{"compound": "LiI", "space_group": "P-3m1", "system": "under uniaxial strain of +0.5% in the [1-100] direction", "method": "r²SCAN+D3(BJ)", "volume [Å³/atom]": 31.9, "observed": "unstrained LiI (Fm-3m): volume 27.00 Å³/atom (diffraction)"}
{"compound": "ordered SrS0.25Se0.75", "space_group": "P4/mmm", "method": "HLE16", "calculated electronic band gap [eV]": 3.56}
{"compound": "InAl4P4As", "space_group": "R3m", "method": "MACE-MPA-0 (machine-learned potential)", "incompressibility [GPa]": 88}
{"compound": "ordered NbAs0.125P0.875", "space_group": "Cmm2", "system": "at 3 gigapascals", "method": "r²SCAN", "distance from P to its farthest first-shell neighbor [Å]": 2.553, "dilatation ΔV/V [%]": -1.524}
{"compound": "Sc6N3S2O", "space_group": "C2/m", "method": "GGA-PBEsol", "remark": "without LO-TO splitting", "highest Γ-point phonon frequency [cm⁻¹]": 507}
{"compound": "Al3B3As4Sb2", "space_group": "P3m1", "system": "under biaxial strain of +0.75% in the (0001) plane", "method": "AM05", "remark": "doubtful: the k-mesh, or the interpolation on it, may be too coarse", "volume [Å³/atom]": 20.0}
{"compound": "SrCo2Ga2", "space_group": "I4/mmm", "method": "SevenNet-0 (machine-learned potential)", "softest optical mode frequency at q = 0 (negative if unstable) [cm⁻¹]": 66.25}
{"compound": "Y2PdTe", "space_group": "R-3m", "method": "LDA", "density of states within about 0.2 eV of the Fermi energy [states/eV per atom]": 0.651, "average Fermi velocity [10⁵ m/s]": 3.259}
{"compound": "KSrSb", "space_group": "P4/nmm", "method": "GGA-PBEsol", "remark": "doubtful", "m_h* (harmonic average over directions) [m_e]": 1.301}
{"compound": "Cd3STe2", "space_group": "Imm2", "method": "GW (G0W0 from HSE06)", "calculated electronic band gap [eV]": 1.72}
{"compound": "HfTiCu", "space_group": "P4/mmm", "method": "GGA-PBEsol", "calculated electronic band gap [eV]": 0.00}
{"compound": "3R-MoSe2", "space_group": "R3m", "system": "under uniaxial strain of +1.5% in the [11-20] direction", "method": "PET-OMAD-S+D3(BJ) (machine-learned potential)", "remark": "without LO-TO splitting", "highest Γ-point phonon frequency [cm⁻¹]": 352, "observed": "MoSe2 (2H, P63/mmc): highest zone-centre phonon 353 cm⁻¹ (few layers, film, 2 layers, 300 K, confocal Raman)"}
{"compound": "coesite (SiO2)", "system": "under biaxial strain of -1% in the (010) plane", "method": "non-SCC DFTB (tight binding)", "volume [Å³/atom]": 10.9, "observed": "unstrained SiO2 (C2/c): volume 11.38 Å³/atom (diffraction)"}
{"compound": "CdAl4As4S", "space_group": "R3m", "system": "under biaxial strain of -0.5% in the (10-10) plane", "method": "LDA", "calculated minimum direct band gap [eV]": 1.396}
{"compound": "Pd5Al3", "space_group": "Cmmm", "method": "GGA-PBEsol", "volume [Å³/atom]": 14.1}
{"compound": "In5Sb3Te3", "space_group": "Pmm2", "method": "AM05", "remark": "doubtful: it includes the strain energy of another functional's geometry", "formation enthalpy [eV per atom]": -0.17}